| formula | symmetry | case | theory | remark | result | observed |
|---|---|---|---|---|---|---|
| Ba3Al2TiO8 | Cm, monoclinic | - | MACE-MPA-0 (machine-learned potential) | - | ΔHf -2.92 eV/atom | - |
| K4ZnBi2 | C2221, orthorhombic | - | r²SCAN | - | lattice parameter a 6.275 Å; b-axis length 10.55 Å; c-axis lattice parameter 17.33 Å; theoretical density 3.701 g/cm³; avg. NN distance rNN 3.168 Å | a = 6.176, b = 10.596, c = 17.466 Å (293 K, diffraction, on the paper's own axes) |
| NaYbS2 | R-3m, rhombohedral | - | HSE06 | 4f levels left out | theoretical minimum direct energy gap 4.311 eV | - |
| BaYCu2O5 | P4/mmm, tetragonal | - | GGA-PBE | - | volume per atom 12.7 Å³/atom | - |
| KLaHf2O6 | Fm-3m, cubic | - | revPBE | doubtful: it includes the strain energy of another functional's geometry | relative total energy (Amm2 phase taken as zero) 96.79 meV per atom | - |
| Sr2TiMnO6 | P4/mmm | P4/mmm order with 33% unlike pairs | GGA-PBE | doubtful | density of electronic states g(E) within roughly 0.4 eV on either side of the Fermi level 0.096 states/eV per atom; spin polarization P close to the Fermi level 79.15 % | - |
| ideal β-cristobalite GeO2 | Fd-3m | - | HSE06 | - | theoretical band gap Eg 5.18 eV | GeO2 (amorphous): optical gap = 5.6 eV (absorption edge, fused glass) |
| SrCaGaNbO6 | I-4, tetragonal | - | MACE-MPA-0 (machine-learned potential) | - | lowest zone-center optical phonon frequency (negative if imaginary) -98.44 cm⁻¹ | - |
| In3Al5As8 | Cm, monoclinic | - | BLYP+D3 | - | theoretical minimum direct energy gap 1.072 eV | - |
| TaNb4N5 | Amm2 | -0.8% biaxial strain in the (001) plane | GGA-PBEsol | - | volume per atom 10.5 Å³/atom | - |
| full-Heusler MnFe2Si | - | ε_[111] = -2.4%, uniaxial | GGA-PBEsol | - | volume per atom 10.4 Å³/atom | unstrained MnFe2Si (Fm-3m): volume = 10.92 Å³/atom (diffraction) |
| Ga2PAs | P-4m2, tetragonal | - | GGA-PBE | - | electron band mass 0.05 mₑ | - |
| RbZn4As3 | P4/mmm, tetragonal | ε_[110] = +1.6%, uniaxial | HSE06 | - | theoretical band gap Eg 0.63 eV | unstrained RbZn4As3 (P4/mmm): band gap = 0.58 eV (polycrystal, Arrhenius fit of intrinsic resistivity above 595 K) |
| wurtzite H4NF | - | - | GGA-PBEsol | doubtful | directionally averaged hole effective mass (harmonic mean) 6.141 mₑ | - |
| NbMoN2 | P3m1, trigonal | 2 GPa | MACE-MPA-0 (machine-learned potential) | - | volume per atom 12.4 Å³/atom | - |
| cesium trifluorozincate | Pm-3m, cubic | - | GGA-PBEsol | - | lowest zone-center optical phonon frequency (negative if imaginary) 115.0 cm⁻¹; average electronic part of the relative permittivity 2.850; long-wavelength index of refraction (isotropic average) 1.688; linear birefringence (e-ray index minus o-ray index) 0.000 | - |
| antiperovskite Mn3PdN | Pm-3m, cubic | - | r²SCAN | not the ground state | volume per atom 12.8 Å³/atom | volume = 12.60 Å³/atom (diffraction) |
| yavapaiite-type BaGeP2O8 | C2/m | -2% uniaxial strain along [100] | GGA-PBEsol | - | strain-induced change in total energy 1.838 meV per atom; σ_uniaxial (tensile > 0) -1.884 GPa | - |
| GaAlBi2 | P-4m2, tetragonal | - | LDA | without LO-TO splitting | highest phonon wavenumber at q = 0 (without LO–TO splitting) 300 cm⁻¹ | - |
| PbIn2ZrO6 | R32, rhombohedral | - | mBJ | - | theoretical minimum direct energy gap 2.956 eV | - |
| Sc4AlN5 | R-3m, rhombohedral | strained +1.8% in shear between [11-20] and [0001] | MACE-MPA-0 (machine-learned potential) | - | strain-induced change in total energy 1.555 meV per atom; τ 2.540 GPa | - |
| YScO3 | Pm-3m | - | WC | doubtful: it includes the strain energy of another functional's geometry | ΔHf -3.38 eV/atom | - |
| ScBN2 | R32, rhombohedral | 12 GPa | rev-vdW-DF2 | - | volume per atom 10.2 Å³/atom | - |
| TiMoSe2S2 | P-6m2 | on the lattice of WMoSe2S2 | PBE+D3(BJ) | - | theoretical band gap Eg 0.00 eV | - |
| WMoO4 | P-6m2, hexagonal | - | r²SCAN+rVV10 | - | directionally averaged hole effective mass (harmonic mean) 0.489 mₑ; polycrystalline shear modulus in the Voigt-Reuss-Hill approximation 66.28 GPa; VRH-averaged elastic modulus E 167.4 GPa; C11 538.7 GPa; C12 190.4 GPa | - |
| VReS4 | - | sheet | GGA-PBEsol | - | E_vac − E_VBM 5.69 eV | - |
| YSc4AlN6 | P4mm, tetragonal | - | MACE-MPA-0 (machine-learned potential) | - | lowest zone-center optical phonon frequency (negative if imaginary) -260.8 cm⁻¹ | - |
| SnSiO4 | F-43m, cubic | - | PBE0 | - | theoretical band gap Eg 5.46 eV | - |
| ScAlO3 | C2/m | -0.75% biaxial strain in the (001) plane | LDA | - | volume per atom 10.0 Å³/atom | unstrained ScAlO3 (Pnma): volume = 9.30 Å³/atom (293 K, diffraction) |
| CdHgZr2S6 | R32, rhombohedral | +1.6% biaxial strain in (0001), no Poisson relaxation | PET-OMAD-S (machine-learned potential) | - | strain-induced change in total energy 7.607 meV per atom; average in-plane stress (tensile positive) 3.368 GPa | - |
| BaSrZr2O6 | Fm-3m | +3.38% shear strain between [110] and [001] | HSE06@PBE | - | theoretical minimum direct energy gap 4.993 eV | - |
| rhombohedral perovskite lanthanum gallium oxide | - | biaxially strained by -1.5% in the (0001) plane | GGA-PBEsol | - | lowest zone-center optical phonon frequency (negative if imaginary) -65.41 cm⁻¹ | - |